Computed values

Crystal, Space group, Case, Theory, Remark, Result, expt.
trigonal ordered ZnS0.5Te0.5, #156, -, HISS, -, theoretical minimum vertical band gap 1.569 eV, -
tetragonal RbNaAu4P2, #82, -, LDA, -, theoretical minimum vertical band gap 0.441 eV, -
tetragonal Li2SrTiO4, #121, in the unit cell of Li2BaTiO4, PBEsol, -, theoretical minimum vertical band gap 4.589 eV, -
monoclinic ordered AlSb0.6As0.4, #8, +1.5% biaxial strain parallel to (001), HSE06, -, theoretical minimum vertical band gap 1.957 eV; strain energy 4.201 meV per atom; mean biaxial stress (tension positive) 1.662 GPa, -
monoclinic Mg2Sn2P3As, #5, +2.25% biaxial strain parallel to (001), HSE06, -, theoretical minimum vertical band gap 1.663 eV; strain energy 7.918 meV per atom; mean biaxial stress (tension positive) 2.177 GPa, -
orthorhombic ordered GeSe0.5Te0.5, #25, -, r²SCAN, -, theoretical minimum vertical band gap 0.182 eV, -
Cs2GeF2Cl4, I4/mmm, +1% biaxial strain in the (001) plane, r²SCAN, -, theoretical minimum vertical band gap 3.697 eV, -
NaSbSe2, R-3m, +1.5% biaxial strain in the (11-20) plane, WC, -, theoretical minimum vertical band gap 0.936 eV, "unstrained NaSbSe2 (Fm-3m): band gap 1.3 eV (298 K, approximate)"
Be2Mg2Se3Te, R3m, "+2% uniaxial strain along [1-100], other dimensions held", DD-RSH-CAM, -, theoretical minimum vertical band gap 2.594 eV, -
tetragonal ordered Mg0.2Zn0.8Se, #119, -1.5% biaxial strain parallel to (001), PBEsol, -, theoretical minimum vertical band gap 1.427 eV, -
BaCa3Te4, P4/mmm, -, TASK, -, theoretical minimum vertical band gap 2.730 eV, -
tetragonal NaMg4Sb3, #123, P = 2 GPa, HSE06, -, theoretical minimum vertical band gap 1.181 eV, -
cubic VPtGa, #216, -, SCAN, -, theoretical minimum vertical band gap 0.789 eV, -
trigonal Ga2B4As3Sb3, #156, -1% biaxial strain parallel to (0001), HSE06, -, theoretical minimum vertical band gap 1.012 eV; strain energy 2.787 meV per atom; mean biaxial stress (tension positive) -2.426 GPa, -
rhombohedral K2BaMo2O8, #166, -, HSE06, -, theoretical minimum vertical band gap 6.132 eV, -
tetragonal PoAlGaO4, #119, -, r2SCAN+D4, -, theoretical minimum vertical band gap 1.423 eV, -
orthorhombic BaCu2P4, #70, -, r²SCAN, -, theoretical minimum vertical band gap 0.726 eV, -
tetragonal RbSrSb, #129, in the unit cell of RbSrAs, WC+SOC, -, theoretical minimum vertical band gap 1.402 eV, -
rhombohedral LaAuSeTe, #166, -, HSE06, doubtful, theoretical minimum vertical band gap 0.376 eV, -
tetragonal ordered Ba0.8Ca0.2Te, #139, -, rev-vdW-DF2, -, theoretical minimum vertical band gap 1.394 eV, -
monoclinic Cu2SiS3, #9, +3% biaxial strain parallel to (001), B3LYP, -, theoretical minimum vertical band gap 2.722 eV, unstrained Cu2SiS3 (Cc): band gap 2.56 eV (powder)
tetragonal MgHgZn2Se4, #115, -, HSE06, -, theoretical minimum vertical band gap 1.657 eV, -
MgZn7O8, P3m1, -, rVV10, -, theoretical minimum vertical band gap 0.952 eV, -
monoclinic H4SnP2F2, #12, -1% biaxial strain parallel to (001), LAK, -, theoretical minimum vertical band gap 2.245 eV, -
rhombohedral Mg2In3AlO8, #166, in the unit cell of Cd2In3AlO8, evGW0@PBEsol, -, theoretical minimum vertical band gap 3.454 eV, -
orthorhombic Bi2S3, -, -, DD-RSH-CAM+SOC, -, theoretical minimum vertical band gap 1.495 eV, Bi2S3 (Pnma): smallest direct gap 1.7 eV (electrodeposited film)
rhombohedral YInSe2, #160, -, LDA, -, theoretical minimum vertical band gap 1.531 eV, -
monoclinic ordered Mg0.4Zn0.6O, #8, in the unit cell of Cd2Zn3O5, LDA, -, theoretical minimum vertical band gap 1.214 eV, "Mg0.4Zn0.6O (alloy, wurtzite, P63mc): optical gap 4.35 eV (film, 298 K, approximate, excitonic absorption edge, barrier layers, optical transmittance)"
tetragonal Sr2SeH2, #139, +6.75% shear deformation between [110] and [001], PBE0, -, theoretical minimum vertical band gap 3.990 eV, -
orthorhombic TiO2, #31, in the unit cell of HfO2, HSE06, -, theoretical minimum vertical band gap 3.546 eV, "unstrained TiO2 (anatase, I41/amd): smallest direct gap 3.5 eV"
triclinic Hg2InAlI4, #1, -, PBEsol, -, theoretical minimum vertical band gap 1.758 eV, -
tetragonal ordered Ge0.2Si0.8, #119, P = 1 GPa, HSE06, -, theoretical minimum vertical band gap 1.039 eV, -